DFT results

Q: What does PBEsol give for Hf2CN (No. 12) (at 1.5 GPa)?
A: The average DOS within approximately ±0.2 eV of the Fermi level is 0.223 states/eV per atom.

Task: estimate the AM05 result for C2Si3 (No. 74) (at 3 GPa).
Answer: average DOS within approximately ±0.2 eV of the Fermi level 0.172 states/eV per atom

Task: estimate the PBEsol result for CoPt2Ni6 (No. 12).
Answer: average DOS within approximately ±0.2 eV of the Fermi level 1.356 states/eV per atom, spin polarisation near the Fermi level -69.54 % and maximum atom-resolved spin moment 1.815 μ_B

Task: estimate the mBEEF result for Au2Cu (Cmcm).
Answer: average DOS within approximately ±0.2 eV of the Fermi level 0.267 states/eV per atom

Q: What does PBEsol give for NbMo3C4 (No. 42)?
A: The average DOS within approximately ±0.2 eV of the Fermi level is 0.368 states/eV per atom.

Task: estimate the rVV10 result for Zr5TaGe4 (P4/m) (-2% biaxial strain in the (001) plane) (remark: doubtful: the k-mesh, or the interpolation on it, may be too coarse).
Answer: average DOS within approximately ±0.2 eV of the Fermi level 0.670 states/eV per atom

Q: What does BLYP give for AlIn2N2P (P3m1) (+2.25% shear strain between [11-20] and [1-100])?
A: The average DOS within approximately ±0.2 eV of the Fermi level is 0.100 states/eV per atom.

Task: estimate the vdW-DF2 result for Hf2SnO (No. 43) (at 2 GPa).
Answer: average DOS within approximately ±0.2 eV of the Fermi level 0.288 states/eV per atom

Task: estimate the r2SCAN result for Co3Ni2Cu2 (R3m) (at 6 GPa).
Answer: average DOS within approximately ±0.2 eV of the Fermi level 0.758 states/eV per atom, spin polarisation near the Fermi level -65.36 % and maximum atom-resolved spin moment 1.879 μ_B

Task: estimate the LDA result for Hf4BC3 (No. 221).
Answer: average DOS within approximately ±0.2 eV of the Fermi level 0.259 states/eV per atom

Q: What does HSE06 give for CaCu (Pm-3m) (on the lattice of CaZn)?
A: The average DOS within approximately ±0.2 eV of the Fermi level is 0.713 states/eV per atom, the average Fermi velocity is 6.651 10⁵ m/s, the GH is 14.64 GPa, the E_VRH is 36.64 GPa, the c11 is 47.82 GPa and the c12 is 12.95 GPa.

Q: What does r2SCAN give for NiAs-type scandium monotelluride (No. 194) (shear strain of +1.5% between the [1-100] and [11-20] directions)?
A: The average DOS within approximately ±0.2 eV of the Fermi level is 0.778 states/eV per atom, the energy relative to the unstrained structure is 0.579 meV atom⁻¹ and the shear stress σs is 0.466 GPa.

Task: estimate the LDA result for SrMoO3 (Imma) (remark: doubtful).
Answer: average DOS within approximately ±0.2 eV of the Fermi level 0.384 states/eV per atom

Task: estimate the HSEsol result for SnSi8C (R3m) (-0.8% uniaxial strain along [11-20]).
Answer: average DOS within approximately ±0.2 eV of the Fermi level 0.096 states/eV per atom, energy relative to the unstrained structure 0.248 meV atom⁻¹ and axial stress under uniaxial loading (tensile positive) -0.822 GPa

Task: estimate the PBEsol result for UGeS (No. 129).
Answer: average DOS within approximately ±0.2 eV of the Fermi level 1.609 states/eV per atom, spin polarisation near the Fermi level 71.06 %, GH 75.86 GPa, E_VRH 185.7 GPa, c11 212.2 GPa and c12 135.1 GPa

Q: What does r2SCAN give for Nb2CoIr (Pmn21) (-4.5% biaxial strain in the (010) plane)?
A: The average DOS within approximately ±0.2 eV of the Fermi level is 0.631 states/eV per atom, the energy relative to the unstrained structure is 5.948 meV atom⁻¹ and the average in-plane stress (tensile positive) is -3.437 GPa.

Q: What does PBEsol give for Au2Ag6Bi (No. 71) (at 3 GPa) (remark: doubtful: the k-mesh, or the interpolation on it, may be too coarse)?
A: The average DOS within approximately ±0.2 eV of the Fermi level is 0.244 states/eV per atom.

Task: estimate the vdW-DF result for ScHf4Fe5 (P4/mmm).
Answer: average DOS within approximately ±0.2 eV of the Fermi level 0.304 states/eV per atom

Task: estimate the HSE03 result for Mg4Pt2Ag (No. 166) (-2.4% biaxial strain parallel to (0001)).
Answer: average DOS within approximately ±0.2 eV of the Fermi level 0.296 states/eV per atom

Task: estimate the PBEsol result for MgLa2Zn3 (P4/mmm) (+1.5% shear strain between [110] and [001]).
Answer: average DOS within approximately ±0.2 eV of the Fermi level 0.794 states/eV per atom, energy relative to the unstrained structure 0.499 meV atom⁻¹ and shear stress σs 0.473 GPa

Q: What does WC give for tetragonal TaRu (at 12 GPa)?
A: The average DOS within approximately ±0.2 eV of the Fermi level is 0.973 states/eV per atom and the average Fermi velocity is 5.097 10⁵ m/s.

Q: What does OFR2 give for Au4In3Sb3 (P3m1) (+1% biaxial strain in the (0001) plane)?
A: The average DOS within approximately ±0.2 eV of the Fermi level is 0.375 states/eV per atom.

Task: estimate the r²SCAN+SOC result for Y4Au3Zn (No. 123) (-3% biaxial strain parallel to (001)).
Answer: average DOS within approximately ±0.2 eV of the Fermi level 0.568 states/eV per atom and average in-plane stress (tensile positive) -3.892 GPa

Task: estimate the r²SCAN-L result for CsTlTaCl6 (P3m1) (+3% biaxial strain in the (0001) plane, other dimensions held).
Answer: average DOS within approximately ±0.2 eV of the Fermi level 1.218 states/eV per atom, energy relative to the unstrained structure 4.677 meV atom⁻¹ and average in-plane stress (tensile positive) 1.140 GPa

Task: estimate the MS1 result for Sn3S3Se2Te (P3m1).
Answer: average DOS within approximately ±0.2 eV of the Fermi level 0.160 states/eV per atom

Task: estimate the HSEsol result for Pt4AuNi5 (P4/mmm).
Answer: average DOS within approximately ±0.2 eV of the Fermi level 0.336 states/eV per atom, spin polarisation near the Fermi level -39.33 % and maximum atom-resolved spin moment 1.228 μ_B

Task: estimate the HISS result for Pt2NiSi3 (No. 160) (-1% biaxial strain parallel to (11-20)).
Answer: average DOS within approximately ±0.2 eV of the Fermi level 0.266 states/eV per atom, energy relative to the unstrained structure 2.058 meV atom⁻¹ and average in-plane stress (tensile positive) -2.018 GPa

Task: estimate the LDA+SOC result for Sn3S (No. 25) (+3% biaxial strain parallel to (001)) (remark: doubtful: the k-mesh, or the interpolation on it, may be too coarse).
Answer: average DOS within approximately ±0.2 eV of the Fermi level 0.432 states/eV per atom and average Fermi velocity 6.915 10⁵ m/s

Q: What does LAK give for chromium gallium carbide MAX phase (under uniaxial strain of +3% in the [0001] direction)?
A: The average DOS within approximately ±0.2 eV of the Fermi level is 0.628 states/eV per atom.

Task: estimate the AM05 result for Hf2VC2N (No. 44).
Answer: average DOS within approximately ±0.2 eV of the Fermi level 0.404 states/eV per atom

Task: estimate the LDA result for TiMo5 (No. 65).
Answer: average DOS within approximately ±0.2 eV of the Fermi level 0.488 states/eV per atom

When MnPd3 (I4/mmm) is measured, the ordered moment is 4 μB (for Mn, give or take 0.2, by neutron diffraction, on a polycrystal).
Q: What does PBEsol give for D023 MnPd3 (No. 139) (+1% biaxial strain parallel to (100))?
A: The average DOS within approximately ±0.2 eV of the Fermi level is 0.933 states/eV per atom, the spin polarisation near the Fermi level is -0.27 %, the maximum atom-resolved spin moment is 3.872 μ_B, the energy relative to the unstrained structure is 1.112 meV atom⁻¹ and the average in-plane stress (tensile positive) is 1.403 GPa.